Simulation summary

## orthorhombic Ti-Ta-Co-Cu compound Ti$_{3}$TaCo$_{4}$Cu$_{4}$ (Pmm2)
EAM (force field) results
bulk modulus: 135 GPa

## tetragonal Ti-Ru-Ir compound Ti$_{3}$Ru$_{2}$Ir (I4/mmm), ordered I4/mmm structure with 56% unlike-atom pairs
r²SCAN results
volume per atom: 14.6 Å³/atom

## KRuO3 (R-3), +4.5% biaxial strain in the (0001) plane
r²SCAN results
remark: doubtful: the average over energy may be far from the value at the Fermi level itself, and can even change the other way
density of states within about 0.2 eV of the Fermi energy: 0.541 states/eV per atom

## monoclinic MgGaSiN$_{3}$ (Cc), (001)-plane biaxial strain: +2%, cell clamped out of plane
r²SCAN results
computed minimum direct energy gap: 3.844 eV

## trigonal Al$_{6}$TeSe$_{2}$S$_{3}$ (P3m1)
MACE-MPA-0+D3(BJ) (machine-learned potential) results
lowest Γ-point phonon frequency excluding acoustic modes (imaginary reported as negative): 19.68 cm-1

## Ba3OS2 (P-3m1), P3m1 order with 17% unlike pairs
HSE results
configurational energy relative to the ordered P-3m1 structure containing 33% unlike pairs: -1.091 meV/atom

## rhombohedral LaAsO$_{3}$ (R3m)
GGA-PBEsol results
static k value: 8.4

## Pb2MnWO6 (C2/m), spins parallel
GGA-PBEsol results
net magnetic moment μ: 0.50 μ_B/atom

## tetragonal ordered NaIn$_{0.5}$Ga$_{0.5}$Se$_{2}$ (I-4)
AM05 results
direction-averaged hole mass m$_{h}$ (harmonic mean): 0.535 m_0

## monoclinic Sb$_{2}$S$_{3}$ (P2$_{1}$/m)
rev-vdW-DF2 results
computed electronic band gap: 0.82 eV
experiment: Sb2S3 (orthorhombic stibnite, Pnma): band gap = 1.7 eV (single crystal, optical absorption)

## orthorhombic scandium bismuth selenide (Sc$_{4}$BiSe$_{3}$) (Pmmm)
r²SCAN results
E$_{form}$: -1.53 eV/atom

## triclinic C$_{10}$H$_{12}$N$_{2}$O$_{8}$S$_{2}$ (P-1), at p = 2 GPa
HSE06+D3(BJ) results
computed minimum direct energy gap: 5.054 eV